DFT results

Crystal, Space group, Case, observed, Method, Remark, Result
LiNaNb₂O₆, "R3, #146", [0001]–[112̄0] shear strain: +4.5%, -, HSE06@PBE, -, computed smallest direct gap 5.989 eV
antiperovskite InNSc₃, "Pm3̄m, #221", +0.5% isotropic strain within the (001) plane, -, DFT (PBEsol), -, "density of states within about 0.2 eV of the Fermi level 0.467 states/eV per atom; energy relative to the unstrained cell 0.636 meV/atom; mean in-plane stress, positive in tension 1.283 GPa"
AuGaSi, "F4̄3m, #216", -, -, PET-OMat-S (machine-learned potential), -, energy of formation 0.07 eV per atom
CsLaO₂, "P4mm, #99", -, -, DFT-LDA, -, computed band gap 1.17 eV
CGeOSr, "P3m1, #156", -, -, DFT (PBE), doubtful: it includes the strain energy of another functional's geometry, energy of formation 0.07 eV per atom
Mg₂O₅Zn₃, "Imm2, #44", -, -, rigid-ion Morse (force field), -, shear modulus (Hill average) 34.61 GPa; Young's modulus (Hill average) 95.86 GPa
palmierite-type strontium orthovanadate, -, "uniaxial ε_[0001] = +2.4%, ε_⊥ = 0", -, r2SCAN meta-GGA, doubtful, hole mass (harmonic mean over directions) 2.203 m_e
Co₃Ir₃MoTa, "Amm2, #38", -1.5% isotropic strain within the (010) plane, -, DFT (PBEsol), -, longest distance from Co to its first shell of neighbours 2.932 Å; strain normal to the (010) plane 1.223 %
SnPbGe2, R3m, -, -, DFT (PBE), -, density of states within about 0.2 eV of the Fermi level 0.106 states/eV per atom
ScGaN2, R-3m, -, -, HSE06 hybrid DFT, -, computed smallest direct gap 2.434 eV
TaNbC2, P-6m2, -0.8% biaxial strain in the (0001) plane, -, DFT-LDA, -, strain normal to the (0001) plane 0.242 %
HfO₆SnZn₂, "R3, #146", -2% isotropic strain within the (0001) plane, -, DFT (PBE), -, volume 11.6 Å³ per atom
CdHgSSe, "R3m, #160", -, -, optB88-vdW, -, lowest optical phonon at the zone centre (negative if imaginary) 19.26 cm⁻¹
Mn (manganese), "Im3̄m, #229", -, -, WC, not the ground state, net moment 0.83 μB per atom
Ag₂La, "Imma, #74", +2% isotropic strain within the (010) plane, -, DFT (PBEsol), -, lattice constant a 4.888 Å; lattice constant b 6.957 Å; lattice constant c 8.294 Å; density 8.352 g/cm³; mean distance to the nearest neighbour 2.940 Å; shortest distance from La to its first shell of neighbours 3.208 Å
wurtzite InSb, P63mc, -, "InSb (F-43m): Poisson's ratio = 0.298 (isotropic average of measured elastic constants), microindentation hardness = 225 kgf/mm², longitudinal speed of sound = 3.8 km/s, transverse speed of sound = 1.91 km/s (293 K); InSb (zincblende, F-43m): Debye temperature = 200 K (0 K)", vdW-DF-C09, doubtful, elastic constant C44 14.86 GPa; Poisson's ratio (Hill average) 0.323; Vickers hardness (empirical estimate) 2.574 GPa; longitudinal speed of sound in a polycrystal 3.427 km/s; transverse speed of sound in a polycrystal 1.751 km/s; elastic Debye temperature 178.0 K
C₂NbSi, "P3m1, #156", -, -, PET-OMat-S (machine-learned potential), -, energy of formation 0.03 eV per atom
Ni (nickel), "P6₃/mmc, #194", -, "Ni (Fm-3m): volume = 10.94 Å³/atom (293 K, diffraction)", PET-OMat-S (machine-learned potential), -, volume 10.8 Å³ per atom
C₂Co₃Li₂Ni₃, "P4̄m2, #115", -, -, r2SCAN meta-GGA, -, net moment 0.53 μB per atom
BrCsI₂Sn perovskite, "P4/mmm, #123", uniaxial [100] strain of +1.5%, -, DFT (PBEsol), -, volume 44.5 Å³ per atom
N₂OTi₂, "Cmc2₁, #36", -, -, MACE-MPA-0 (machine-learned potential), -, volume 16.9 Å³ per atom
3R-tungsten disulfide, -, "uniaxial ε_[112̄0] = +1.6%, ε_⊥ = 0", "unstrained WS2 (3R, R3m): optical gap = 2.07 eV", GFN1-xTB (tight binding), -, computed band gap 1.64 eV
LiMnS₂, "R3̄m, #166", -, -, DFT (PBEsol), not the ground state, density of states within about 0.2 eV of the Fermi level 0.448 states/eV per atom; mean Fermi velocity 3.418 10⁵ m/s; spin polarisation near the Fermi level 75.82 %; largest spin moment on one atom 3.695 μB
RuCo3Si4, R3, "+1.5% biaxial strain in the (0001) plane, other dimensions held", -, CHGNet 0.3.0 (machine-learned potential), -, "energy relative to the unstrained cell 6.641 meV/atom; mean in-plane stress, positive in tension 6.008 GPa"
Ge2SnSiO8, Immm, -, -, PBEsol+D3, -, hole mass (harmonic mean over directions) 1.338 m_e
Si₃Sn₂, "Imm2, #44", +1% isotropic strain within the (100) plane, -, GFN1-xTB (tight binding), -, volume 26.0 Å³ per atom
MgGeO₃ (magnesium metagermanate), "R32, #155", -1.2% isotropic strain within the (0001) plane, -, DFT (PBEsol), -, mean electron mass 0.31 electron masses
Se (selenium), "C2/m, #12", -, -, DFT (PBEsol), -, mean distance from the Se site to its 6 nearest neighbours 2.806 Å
MnS₅Zn₄, "P3m1, #156", -, -, DFT (PBE), -, energy of formation -0.76 eV per atom
Ag₂NiSn, "Pmmn, #59", pressurized to 5 GPa, -, TPSS, -, density of states within about 0.2 eV of the Fermi level 0.390 states/eV per atom
trigonal magnesium bismuthide, -, -, "longitudinal speed of sound = 3.12 km/s (polycrystal, resonant ultrasound spectroscopy), transverse speed of sound = 1.522 km/s (polycrystal, resonant ultrasound spectroscopy), Debye temperature = 175 K (single crystal, calorimetric, T^3 term of low-temperature heat capacity)", LAK, doubtful, elastic constant C44 9.34 GPa; Poisson's ratio (Hill average) 0.331; longitudinal speed of sound in a polycrystal 3.049 km/s; transverse speed of sound in a polycrystal 1.531 km/s; elastic Debye temperature 165.8 K
AlGa₂N₆Sc₃, "Cm, #8", -0.8% isotropic strain within the (100) plane, -, DFT (PBEsol), -, computed band gap 2.48 eV